First-principles data

InRu$_2$Y$_3$ (No. 123), -1% [100] uniaxial strain by r²SCAN -> c-axis lattice parameter 11.01 Å, ρ 7.389 g/cc, mean NN distance 2.984 Å, minimum first-shell coordination distance d$_{min}$ of Y 2.906 Å, longest center-to-vertex distance in the Y coordination polyhedron 3.472 Å, average strain perpendicular to the loading direction 0.338 %
MnNa$_2$F$_4$ (No. 69) by GGA-PBEsol -> magnetic moment per atom 0.00 μB/atom
Bi$_3$SbSeTe$_5$ (No. 160) by GFN1-xTB (tight binding) -> mean atomic volume 29.5 A^3/atom
PdMnSeS$_3$ (No. 8) by rev-vdW-DF2 -> magnetic moment per atom 0.43 μB/atom
Ni$_9$CrSc$_2$ (No. 123) by PBEsol+SOC -> magnetic moment per atom 0.07 μB/atom
Pd$_4$Hf$_3$Si$_4$ (No. 71), same cell size and shape as Nb$_3$Pd$_4$Si$_4$ by GGA-PBEsol -> K$_0$ 222 GPa
SnSSe (No. 6) by B1WC -> theoretical energy band gap 1.44 eV; vs lab value: SnSSe (alloy, P-3m1): band gap = 1.59 eV (nanostructure, diffuse reflectance)
ZrHf$_3$Se$_7$Te (No. 156) by r²SCAN+rVV10 -> E$_{form}$ -1.49 eV atom⁻¹
LuBaO$_6$I (No. 149) by WC -> CBM effective mass 0.59 mₑ
Sn$_2$Mg$_3$S$_2$Te$_3$ (No. 160) by PET-OMat-S (machine-learned potential) -> lowest optical phonon frequency at Γ (imaginary shown as negative) 29.87 cm^-1
Li2HgSiSSe3 (Cm) by PBE0 -> theoretical energy band gap 2.91 eV
In2GaAl2P5 (I-4m2) by GGA-PBEsol (remark: doubtful) -> CBM effective mass 0.26 mₑ
Fe3Sn (P63/mmc), +0.5% uniaxial strain along [1-100] by HISS -> theoretical energy band gap 0.00 eV
FeY$_2$C$_2$ (No. 12), (001) biaxial strain, ε = -1.5% by GGA-PBEsol -> unit cell dimension a 10.60 Å, b 4.896 Å, c-axis lattice parameter 6.668 Å, ρ 5.793 g/cc, mean NN distance 2.063 Å, minimum first-shell coordination distance d$_{min}$ of C 1.843 Å
AgNiPt$_4$ (No. 123), AFM, alternating (001) planes by BEEF-vdW -> density of electronic states g(E) within roughly 0.4 eV on either side of the Fermi level 1.135 states/eV per atom, maximum site-projected spin moment 0.810 μB
Bi$_3$S$_3$O$_2$ (No. 139), P = 3 GPa by HSE06+D3 -> mean atomic volume 19.6 A^3/atom; vs lab value: Bi3S3O2 (I4/mmm) at ambient pressure: volume = 20.31 Å³/atom (diffraction)
VSTe (No. 24) by SCAN+rVV10 -> mean atomic volume 27.4 A^3/atom
cotunnite (PbCl2) (Pnma), +1.5% shear strain between [010] and [100] by HSE -> theoretical direct band gap 5.046 eV, m$_h$* (harmonic average over directions) 1.678 mₑ; vs lab value: PbCl2 (Pnma): band gap = 4.86 eV (probably a direct gap, at an unstated temperature, from optical spectra, on microcrystals embedded in NaCl)
Pd$_9$FeTi$_2$ (No. 123) by PET-OMat-S (machine-learned potential) -> E$_{form}$ -0.47 eV atom⁻¹
NiZrSi$_3$ (No. 65) by LDA (remark: doubtful: it includes the strain energy of another functional's geometry) -> E$_{form}$ -0.67 eV atom⁻¹
Ta$_2$CuO$_6$ (No. 65) by r²SCAN -> mean atomic volume 11.5 A^3/atom
PbHg2ZnTe4 (I-4) by MACE-MPA-0 (machine-learned potential) -> E$_{form}$ -0.24 eV atom⁻¹
IrZrSi (No. 62) by HSE -> theoretical energy band gap 0.00 eV; vs lab value: band gap = 0 eV (C37 (Co2Si type), a metal, no gap)
Ta2O5 (C2/m), at 12 GPa by HSE -> theoretical direct band gap 3.622 eV, median optical transition energy 9.513 eV; vs lab value: Ta2O5 (Amm2) at ambient pressure: band gap = 4.0 eV (powder, diffuse reflectance)